Calculations on Mg3ZnSe4 (P-43m) with PBEsol+D3 yield an ω$_{max}$(Γ) of the simulation cell of 318.2 cm⁻¹, a median ħω of optical transitions of 5.787 eV, a ν$_H$ of 0.364, a longitudinal wave velocity of the polycrystalline aggregate of 4.519 km/s, a polycrystalline transverse sound velocity of 2.089 km/s and a Debye temperature from elastic constants of 241.4 K.
With MACE-MPA-0 (machine-learned potential), we obtain for LaBrClI (Pm) (1 + 1 superlattice) an E$_f$ of -2.2 eV/atom.
With DFT (PBEsol), we obtain for VCo3 (Pm-3m) a V/N of 10 A^3/atom. Measurements on VCo3 (P6/mmm) find a volume of 11.21 Å³/atom (diffraction).
Calculations on ZrNiCuAl (P$\bar{3}$m1) with optB86b-vdW yield a calculated band gap of 0.0 eV.
Calculations on BaSrPb$_4$ (P2/m) (1 + 1 superlattice) with HSE12s yield a V/N of 37 A^3/atom.
Calculations on Cr$_5$Sn (Cmmm) with DFT (PBEsol) yield an E$_f$ of 0.2 eV/atom.
Calculations on HgAsP (Pbcm) (2 + 2 superlattice) with DFT (PBEsol) yield a V/N of 22 A^3/atom.
Calculations on CoSiGe (P4/mbm) (1 + 1 superlattice) with DFT (PBEsol) yield an E$_f$ of -0.3 eV/atom.